Calculated properties

compound  space group  system  functional  remark  result  measured
FeO6SbSr  P312, #149  -  r2SCAN  -  heat of formation -1.89 eV atom⁻¹  -
Li2AuGa  F-43m  -  r2SCAN  -  shear modulus 33 GPa; modulus of elasticity 85 GPa  -
RaZr6O13  P-1  -  r2SCANh  -  ε_∞ 4.08; lowest Γ-point optical vibrational wavenumber 41 1/cm; ω_max(Γ) with LO–TO splitting 810 1/cm  -
CuAu-I ordered As2GaIn  -  -  HSE06  -  HSE06 Fermi surface complexity factor for electrons 0.9; smallest principal electron effective mass (HSE06) 0.04 m₀; HSE06 electron effective mass along the heaviest direction 0.05 m₀; smallest HSE06-calculated vertical energy difference between the electron band and the next band near the CB edge 1.41 eV; assured electron Fermi-surface complexity factor N_v*K* at the HSE06 level 0.9; assured electron density-of-states effective mass (HSE06) 0.04 m₀  -
strontium lanthanum bismuth oxide (Sr2LaBiO6)  P21/c, #14  -  r2SCAN+rVV10  -  heat of formation -2.66 eV atom⁻¹  -
silver zinc gallium selenide (AgZnGaSe3)  C2221, #20  temperature: 300  derived from AMSET without the carriers' screening of phonons (r2SCAN's bands fitted to HSE06's, with spin-orbit coupling), and from the phonons' Boltzmann equation (r2SCAN)  -  maximum n-type thermoelectric figure of merit at 600 K (κ_L scaled from 300 K) 0.341  -
Ga2GeMgN4  I-42m, #121  -  HSE06  -  volume per atom 11.5 Å3/atom  -
cesium erbium selenide (CsEr3Se5)  Pnma, #62  -  HSEsol  4f levels left out  calculated electronic band gap 2.15 eV  -
B2Cu2SeTe3  C2, #5  (11-1) surface  r2SCAN  -  γ_surf 0.30 J/m²  -
tetragonal yttrium pyrogermanate  -  -  r2SCAN, of the electrons alone, at long wavelengths  -  refractive index anisotropy (Δn) 0.013; refr. index 1.868  refractive index 1.84
Ga2GeSe  I-42d, #122  -  HSEsol  -  total (electronic + ionic) dielectric constant 14.7  -
GeNaO5Ta  C2/c, #15  -  r2SCAN  -  density 5.76 g cm⁻³; energy above the convex hull of competing phases -4 meV per atom; crystal binding energy relative to isolated atoms 5.86 eV atom⁻¹  -
BCNiSc  P4/nmm, #129  -  r2SCAN  -  volume per atom 10.6 Å3/atom  -
Sc7Ru2Te2  Imm2  -  r2SCAN  -  phonon MFP at 50% of cumulative κ_L at room temperature from the Boltzmann transport equation with r2SCAN 27.8 nm; four-phonon scattering rate of heat-carrying phonons normalized to their total rate at room temperature (Boltzmann equation, r2SCAN functional) 5.7 %  -
MgHfN2  I41/amd  -  r2SCAN+rVV10  -  density 8.65 g cm⁻³; energy above the convex hull of competing phases -158 meV per atom; crystal binding energy relative to isolated atoms 6.27 eV atom⁻¹  -
LBO (lithium triborate)  -  -  r2SCANh  -  magnetic moment 0.00 μ_B/atom  -
PdInSn2  P4/mmm  -  r2SCAN+rVV10  -  bulk modulus B 77 GPa  -
indium bismuth arsenide (In4BiAs3)  P-43m, #215  -  r2SCAN+rVV10  only rough, in a semimetal  ratio of the second-largest to the largest principal plasma energy 1  -
Ti4Ir3  I4/mmm  -  r2SCAN  the magnetic order is undecided  largest atomic magnetic moment 0.17 μB; magnetization 0.07 T; abs(P(E_F)) 16 %; magnetic energy difference ΔE = E_other − E_FM (lowest-energy other order) 1 meV per magnetic atom  -
P3SbSn2Zn2  C2, #5  -  Boltzmann equation in r2SCAN+rVV10  -  off-diagonal share of the lattice thermal conductivity at room temperature from r2SCAN Boltzmann transport 0.00 %; lattice thermal conductivity anisotropy κ_max/κ_min at room temperature (dispersion-corrected r2SCAN) 1.15; lattice thermal conductivity along the least conductive direction at room temperature (dispersion-corrected r2SCAN) 17.46 W/(m·K); mean phonon Γ/ω (r2SCAN+vdW, 300 K) 0.5 %; κ_l,avg (300 K, phonon BTE, r2SCAN) 18.38 W/(m·K)  -
In5Bi3  I4/mcm  -  r2SCAN, from the optical spectrum  -  Drude plasma energy ħω_p 4.23 eV  -
GeSb4Se7  P-3m1, #164  gap: HSE06, wavelength: 193, period: 100, width: 30, height: 150  Meep, on r2SCAN+rVV10 with the gap of HSE06  -  ER of the wire-grid polarizer (WGP) at 193 nm 7.9 dB; TM transmittance of the wire-grid polarizer at 193 nm 22 %  -
yttrium germanide (Y5Ge3)  P63/mcm, #193  (10-12) surface  r2SCAN  -  γ_surf 1.16 J/m²  -
intermetallic YNiIn2  Cmcm, #63  -  r2SCAN  -  volume per atom 20.6 Å3/atom  volume 20.52 Å³/atom (diffraction)
chalcopyrite lithium indium telluride  -  -  an independent-particle absorption spectrum (r2SCAN+rVV10, shifted to HSE06's gap)  -  photon energy at which the absorption coefficient reaches 1 μm⁻¹ 2.39 eV; independent-particle birefringence Δn in the long-wavelength limit 0.006; difference in optical absorption threshold between polarizations 0.08 eV; zero-frequency IPA refractive index n(0) 2.56; high-frequency dielectric constant ε_∞ in the independent-particle approximation 6.56; theoretical maximum solar cell efficiency for a film 50 nm thick 7.7 %  -
barium sulfide (Ba2S3)  I41md, #109  -  HSEsol  -  heat of formation -1.87 eV atom⁻¹  -
half-Heusler TiNiSn  F-43m  (210) surface, no spin  r2SCAN  -  γ_surf 2.15 J/m²  -
zirconium tungsten silicide (Zr2WSi2)  P4/mbm, #127  -  r2SCAN  -  magnetic moment 0.00 μ_B/atom  -
intermetallic TiNbGa  P63/mmc, #194  -  r2SCAN  -  electrical resistivity at 300 K 26.9 μΩ-cm  -
BaPtO3  Pm-3m  -  r2SCAN  -  reflectance difference between polarizations at 555 nm 0 points  -
calcium nickel silicide (Ca3Ni4Si4)  Immm, #71  (101) surface, treated as non-magnetic  r2SCAN  -  work function 2.66 eV  -
VFe2AlB4  Pmmm  -  r2SCAN  -  heat of formation -0.49 eV atom⁻¹  -